Calculated properties

When monoclinic Rb4GeP4S12 (space group C2/c) (structure from r2SCAN with the rVV10 vdW correction) is calculated with G0W0 from r²SCAN, plus r²SCAN's shift by spin-orbit coupling, the theoretical band gap is 4.01 eV. Measurements on Rb4GeP4S12 (monoclinic) find a band gap of 3.0 eV. When CsCl-type GaRu is calculated with SCAN, the heat of formation is -0.31 eV per atom. In the lab, GaRu (Pm-3m) shows a formation enthalpy of -70.8 kJ/mol (give or take 0.024, by direct synthesis calorimetry). When YbAs (space group Fm-3m) is calculated with revTPSS, the mean atomic volume is 23.4 Å³/atom. In the lab, YbAs (Fm-3m) shows a volume of 23.12 Å³/atom (diffraction). When monoclinic MoO2 is calculated with PET-OMATPES (a learned potential that was trained on r²SCAN), at its own relaxed structure and not DFT's (remark: in space group P4_2/mnm), the mean atomic volume is 11.0 Å³/atom. As measured, it has a volume of 10.83 Å³/atom (diffraction). When monoclinic CdNa2Ge2Se6 (space group Cc) is calculated with r²SCAN+D4, the lattice constant a is 7.588 Å, the unit-cell edge length b is 13.242 Å, the cell length c is 12.168 Å and the ∠(a, c) is 98.50 °. We ran HSE06+D3 on ilmenite NiTiO3 (space group R-3) (remark: D3 may have made this false; the highest polar mode's) and found that its TO phonon frequency at Γ is 715 cm^-1. We ran PBE+D3 on face-centered cubic Au and found that its mean atomic volume is 17.3 Å³/atom. In the lab, it shows a volume of 16.88 Å³/atom (293 K, diffraction). We ran revPBE on tetragonal Sn3NaK3Se8 (space group P4/nbm) and found that its mean atomic volume is 35.3 Å³/atom. When β-GaS (space group P6_3/mmc) is calculated with r²SCAN+rVV10, the ε(0) is 8.0. Measurements on it find a static permittivity of 8.63 (average over crystal directions). When monoclinic Co2Na7O6 (space group C2/c) is calculated with hybrid DFT (HSE06), the theoretical Eg (direct) is 2.43 eV. We ran revPBE+D3 on YbVO4 (space group I41/amd) and found that its magnetization M is 0.17 μ_B/atom. When orthorhombic VPbO3Cl (space group Pnma) is calculated with optB88-vdW, the lattice constant a is 10.133 Å, the unit-cell edge length b is 5.296 Å and the cell length c is 7.185 Å. In the lab, it shows a = 10.03, b = 5.273, c = 7.173 Å (295 K, powder X-ray diffraction, on the paper's own axes).